Simulation summary

Formula	Symmetry	System	Functional	Remark	Result	experiment
ZnAg$_2$SiTe$_4$ (110)	I$\bar{4}$	-	r2SCAN+rVV10	-	surface energy per unit area 0.56 J m⁻²	-
NbSi	Cmcm	-	r²SCAN	-	spin polarization of the current (negative for minority spin) 0.00 %; minimum directional plasma frequency 4.70 eV; largest principal plasma frequency 6.71 eV; resistivity–MFP product 10.1 10⁻¹⁶ Ω m²; best-axis ρλ product 6.5 10⁻¹⁶ Ω m²; ρλ along the worst axis 14.1 10⁻¹⁶ Ω m²	-
Ga$_6$Ir$_7$Y$_4$ (211)	Im$\bar{3}$m	-	r²SCAN	-	surface energy per unit area 1.66 J m⁻²	-
ScAuS$_2$	R$\bar{3}$m	-	HSE06	-	theoretical direct band gap 3.12 eV; crystallographic density D$_x$ 5.53 g/cc; formation energy with respect to competing phases 15 meV atom⁻¹	-
Os$_{13}$Re$_3$	Amm2	-	r²SCAN	-	formation energy 0.11 eV per atom	-
cubic NbBaO$_3$	-	-	Meep, on r2SCAN	-	wire grid polarizer contrast ratio at 365 nm 0.7 dB; pass-axis transmittance of the wire grid at 365 nm 92 %	-
rhombohedral diindium trioxide	-	-	PBEsol, with HSE06's band energies	-	μ(m*$_{DOS}$/m$_0$)^(3/2) for electrons 46 cm2/V·s; product of the hole mobility and the 3/2 power of the relative DOS effective mass 240 cm2/V·s; in-plane hole mobility (ab plane of a tetragonal, trigonal or hexagonal crystal) 3 cm2/V·s; μ$_e$ ∥ c in a uniaxial crystal 450 cm2/V·s; μ$_{amb}$ 7.0 cm2/V·s	-
LiCeTiO4	P4/nmm	-	r²SCAN	-	crystallographic density D$_x$ 5.08 g/cc; formation energy with respect to competing phases 29 meV atom⁻¹; cohesive energy E$_c$ 6.37 eV per atom; density of states at the Fermi level 0.25 per eV per atom	-
Cu$_2$SrGeS$_4$	I$\bar{4}$2m	-	r2SCAN+rVV10	-	volume 20.0 Å3/atom	Cu2SrGeS4 (P32): volume = 20.81 Å³/atom (diffraction)
ScRbO$_2$ (21$\bar{3}$0)	P6$_3$/mmc	-	r²SCAN	-	surface energy per unit area 0.73 J m⁻²	-
Rh2O3(II)-type gallium sesquioxide	-	-	r²SCAN	-	largest eigenvalue of κ$_{lat}$ (r2SCAN, phonon BTE, T = 300 K) 10.11 W/mK	-
ZrTeSe	P21/m	temperature: 300	r2SCAN+rVV10	without scattering by electrons	largest eigenvalue of κ$_{lat}$ (r2SCAN, phonon BTE, T = 300 K) 8.50 W/mK; isotopically pure average lattice thermal conductivity at 300 K (r2SCAN, BTE) 5.62 W/mK; r2SCAN phonon thermal conductivity in the a direction at 300 K from Boltzmann transport theory 6.86 W/mK; lattice thermal cond. κ$_{latt}$ ∥ b (T = 300 K, r2SCAN, Boltzmann eq.) 8.50 W/mK; phonon thermal conductivity along the c axis at 300 K from r2SCAN Boltzmann transport calculations 1.28 W/mK	-